Calculated properties

Crystal & Symmetry & Case & Method & Remark & Result & expt. \\
\hline
TaWGeSi3 & Amm2 & (010) surface, 4.6 Å film & PBEsol & - & surface energy 2.15 J/m² & - \\
InGaSSe & - & Pb atom occupying an In lattice site (Pb(In)) in a sheet, sublattice concentration 1/9 & BLYP+D3 & doubtful & work function 4.66 eV & - \\
Ti & Fm-3m & (110) surface, 17.2 Å film & PBE & - & work function 2.63 eV & Ti (hcp, P63/mmc): work function 4.33 eV \\
(11-20)-oriented Hg2SeTe surface & P3m1 & film 9.1 angstroms in thickness & HSE06 & - & ionization potential 5.79 eV & - \\
SiSeS & I2_12_12_1 & - & SevenNet-l3i5+D3(BJ) (machine-learned potential) & - & volume 23.1 Å³ per atom & - \\
CsTlI2Br & P4/mmm & - & LDA & - & calculated band gap 0.00 eV & - \\
Si5C2Ge3 & Cm & As atom occupying a Ge lattice site (As(Ge)) (site 2 of 3), sublattice concentration 1/9 & r2SCAN & - & lattice constant a 11.65 Å; lattice constant b 3.579 Å; lattice constant c 8.845 Å; mean distance from the doped site to its 4 nearest neighbours 2.353 Å; change in volume per atom -0.396 % & - \\
TiSn2S4Se2 & Cm & - & r2SCAN+rVV10 & doubtful: it includes the strain energy of another functional's geometry & formation energy -0.80 eV per atom & - \\
modderite (CoAs) & - & (010) face, film 5.2 angstroms in thickness & PBE & - & density of states within about 0.4 eV of the Fermi level 0.867 states/eV per atom; spin polarisation near the Fermi level -17.39 %; largest spin moment on one atom 0.582 μB & - \\
(001)-oriented NaCl-type LaP surface & - & film 15.1 angstroms in thickness & PBEsol & - & calculated band gap 0.00 eV & - \\
(001)-oriented rock-salt CsCl surface & - & film 10.4 angstroms in thickness & HSE06@PBE & - & ionization potential 6.81 eV & CsCl (Pm-3m): ionisation energy 7.71 eV (photoelectric threshold) \\
Cd6SSe5 & R3 & Ag atom occupying a Cd lattice site (Ag(Cd)) (site 2 of 4), 4.17% Ag doping & r2SCAN & - & calculated widest gap near the Fermi level 1.036 eV; calculated gap between filled and empty levels 0.000 eV & - \\
MgHgZnS3 (magnesium mercury zinc sulfide) & P3m1 & (11-20) face, film 4.0 angstroms in thickness & RPBE+U & - & calculated smallest direct gap 2.844 eV & - \\
CuCrSe2 (copper chromium selenide) & R3m & - & vdW-DF2 & - & net magnetic moment 0.75 μB per atom & - \\
Sc2O3 (scandium oxide) & R-3c & (10-11) face, film 4.4 angstroms in thickness & WC & - & electron affinity 1.85 eV & - \\
intermetallic Mg3Pt2Al & Fd-3m & - & PBE & doubtful: it includes the strain energy of another functional's geometry & formation energy -0.77 eV per atom & - \\
GaAlO3 & R32 & neutral Al vacancy, 40-atom cell, from the pure elements & r2SCAN+D3(BJ) & - & formation energy 13.15 eV & - \\
(010)-oriented M'-YTaO4 surface & P2/c & film 10.8 angstroms in thickness & MACE-MPA-0+D3(BJ) (machine-learned potential) & - & surface energy 0.92 J/m² & - \\
IrCuAl2 & P4/mmm & (110) surface, 12.6 Å film & PBEsol & - & work function 4.84 eV & - \\
PbMg3Se2Te2 & R3m & Ag atom occupying a Mg lattice site (Ag(Mg)) (site 1 of 3), sublattice concentration 1/12 & PBE & doubtful: the moment doesn't fit the electron count, so bands are partly filled on this k-mesh & calculated widest gap near the Fermi level 0.609 eV; calculated gap between filled and empty levels 0.000 eV & - \\
intermetallic NiAl2 & P-3m1 & Zn atom occupying an Al lattice site (Zn(Al)), sublattice concentration 1/18 & LDA & - & substitution energy 0.41 eV & - \\
L10 AuCu & P4/mmm & (110) surface, 12.0 Å film & PBE & - & density of states within about 0.2 eV of the Fermi level 0.297 states/eV per atom & - \\
PtTe (platinum telluride) & R-3m & neutral missing Pt atom (v(Pt)), 28-atom simulation cell & PBE & - & density of states within about 0.4 eV of the Fermi level 0.499 states/eV per atom & - \\
(110)-oriented intermetallic CoAgAl2 surface & P4/mmm & film 4.0 angstroms in thickness & LDA & doubtful & net magnetic moment 0.04 μB per atom & - \\
Sr2HfTiO6 (strontium hafnium titanium oxide) & I4/m & neutral Ti-on-Hf antisite (Ti(Hf)), pure-element reservoirs, 40-atom supercell & MACE-MPA-0 (machine-learned potential) & - & formation energy 1.27 eV & - \\
intermetallic YSc & P-6m2 & - & PBE & doubtful: it includes the strain energy of another functional's geometry & formation energy 0.06 eV per atom & - \\
CdZnSe2 (cadmium zinc selenide) & P-4m2 & - & PBE+D3 & - & calculated band gap 0.67 eV & CdZnSe2 (alloy, F-43m): band gap 2.1 eV (experimental value quoted from Adachi's 2009 compilation) \\
Na & Pm-3n & (001) surface, 10.8 Å film & PBE & - & work function 2.58 eV & Na (phase not stated): work function 2.75 eV (polycrystal or average over low-index faces) \\
Ir4Pt2CoNiSi8 & Cm & - & r2SCAN & doubtful: it includes the strain energy of another functional's geometry & formation energy -0.68 eV per atom & - \\
AlInGa4P4As2 & Cm & - & PBEsol & - & shortest distance between two atoms 2.341 Å & - \\
Sc2AlGaO6 (scandium aluminum gallium oxide) & R3 & - & r2SCAN0 & doubtful: it includes the strain energy of another functional's geometry & energy of mixing from ScGaO3 and ScAlO3 in the R32 structure -2.117 meV/atom & - \\
ZrSnS4 (zirconium tin sulfide) & P2/m & - & r2SCAN+rVV10 & - & lattice constant a 5.916 Å; lattice constant b 3.657 Å; lattice constant c 6.419 Å; density 4.046 g/cm³; mean distance to the nearest neighbour 2.556 Å; β of the conventional cell 91.54 ° & - \\